Simulation summary

With r²SCAN+rVV10, we obtain for the (111) surface of YbGeTe2 [Fd-3m] (remark: perhaps lowered by a distortion) a surface energy σ of 0.84 J/m2.
With r²SCAN+rVV10, we obtain for La3C4Cl [Immm] an average volume per atom of 18.9 Å^3/atom.
Calculations on Ca2ZrS4 [Cmmm] with r²SCAN yield a total magnetic moment per atom of 0.00 μB per atom.
With r²SCAN, we obtain for fcc NiH a formation energy from the elements of -0.01 eV atom⁻¹. Experimentally, it has a formation enthalpy of -4.4 kJ/mol.
Calculations on BaPtSbH [P3m1] with r²SCAN+rVV10 yield a formation energy from the elements of -0.82 eV atom⁻¹.
With r²SCAN+rVV10, we obtain for Ba₃AlP₃ [Cmce] a total magnetic moment per atom of 0.00 μB per atom.
With r²SCAN, we obtain for CsOH [Pnma] an average volume per atom of 20.4 Å^3/atom.
Calculations on 1.4 µm of InP, doped to 2e16 cm⁻³ with PBE bands matched to HSE06, with golden-rule ionisation and PBE phonon scattering in an energy-diffusion equation yield a field giving 10⁴ impact ionizations per hole per centimeter of 0.392 MV/cm.
Calculations on La₃Si₂ [P4/mbm] with GGA-PBE yield a formation energy from the elements of -0.63 eV atom⁻¹.
Calculations on IrB₃S₃ [R3m] with r²SCAN yield an average volume per atom of 12.2 Å^3/atom.
With r²SCAN, we obtain for Pb₅Zn₂F₁₄ [P-1] an average volume per atom of 15.0 Å^3/atom.
Calculations on Gd₆N [P-31m] with r²SCAN yield a maximum on-site magnetic moment of 7.15 μ_B, a magnetisation μ_0M of 0.00 T, a Fermi-level spin polarization magnitude of 0.0 % and a FM stabilisation energy against the most favourable competing order of -13 meV per magnetic atom.
Calculations on K4MoO5 [P-1] with r²SCAN yield an average volume per atom of 17.7 Å^3/atom.
With r²SCAN, we obtain for Nd₃CuAl₅ [P-62m] an average volume per atom of 22.6 Å^3/atom.
Calculations on Mg-doped CuGaO₂ (10^18.5 cm⁻³) grown at 600 °C with an anion share of 1 and a Cu share of 0.5 with our DFT code (r²SCAN) yield a compensating charge density (log10 of the value in cm⁻³) of 12.41 and a solute supersaturation Δμ of -0.715 eV.
With r²SCAN, we obtain for the (111) surface of LaMgPd2 [Fm-3m] a vacuum work function of 3.62 eV.
Calculations on LaPd₂Zn₂ [I4/mmm] with r²SCAN yield a formation energy from the elements of -0.66 eV atom⁻¹.
With GGA-PBE, we obtain for AcIr2Al3 [P6/mmm] a total magnetic moment per atom of 0.00 μB per atom.
With the study of doping limits (r²SCAN, against HSE06's band edges), we obtain for Sr₃CrN₄ [Pbca] a p-type Fermi level limit above E_v of 0.73 eV, an n-type doping limit below the CBM of -0.73 eV and a max(n-type doping limit below CBM, p-type doping limit above VBM) of 0.73 eV.
With r²SCAN+rVV10, we obtain for zavaritskite (BiOF) a density ρ of 9.45 g/cm3, an E_compound − E_competing phases of -33 meV per atom and an atomisation energy per atom of 4.11 eV atom⁻¹. Experiment gives BiOF (P4/nmm) a density of 9.21 g/cm³ (zavaritskite, calculated from X-ray cell).
With our DFT code (PBEsol), we obtain for Si: the Si(001) surface with 3 O and 3 H added, structure 402d44 a net change in energy since the start of -0.30 eV.
With r²SCAN, we obtain for ThCu₅Sb [P2₁/m] a density ρ of 9.59 g/cm3, an E_compound − E_competing phases of 126 meV per atom, an atomisation energy per atom of 4.18 eV atom⁻¹ and a density of states at the Fermi level of 0.42 per eV per atom.
With r²SCAN, we obtain for LaInI [R-3m] a density ρ of 5.54 g/cm3, an E_compound − E_competing phases of -49 meV per atom and an atomisation energy per atom of 3.75 eV atom⁻¹.
With r²SCAN+rVV10, we obtain for a CsHf₃SnSb₄(0001) slab [P6/mmm] (another cut) a surface energy σ of 0.31 J/m2.
With VASP (HSE06, coarse mesh), we obtain for Ga3InAs2Sb2 at −2% strain a log10 of the direct eeh Auger coefficient of -27.49 cm⁶/s, a log₁₀ of the direct h-h-e Auger–Meitner coefficient C_p of -26.43 cm⁶/s and a height of the lowest X or L valley of 0.173 eV.
With r²SCAN+D4, we obtain for BiZnO2Cl [P21/m] a density ρ of 6.29 g/cm3 and an E_compound − E_competing phases of 69 meV per atom.
With r²SCAN, we obtain for NdNiSn [Pnma] an average volume per atom of 21.7 Å^3/atom. In experiments on it, the volume is 21.29 Å³/atom (diffraction).
Calculations on Ba₂YBiO₆ [R-3] with r²SCAN yield a formation energy from the elements of -2.67 eV atom⁻¹.
Calculations on Pb [Fm-3m] with GGA-PBE yield an average volume per atom of 32.0 Å^3/atom. When it is measured, the volume is 30.32 Å³/atom (diffraction).
Calculations on CsSbF₆ [R-3] with r²SCAN+rVV10 yield a formation energy from the elements of -2.84 eV atom⁻¹.
With r²SCAN, we obtain for β-DyAl₃ (remark: 4f levels left out) a theoretical E_gap of 0.00 eV.
Calculations on NaAcPo₂ [R-3m] with r²SCAN+rVV10 yield a total magnetic moment per atom of 0.00 μB per atom.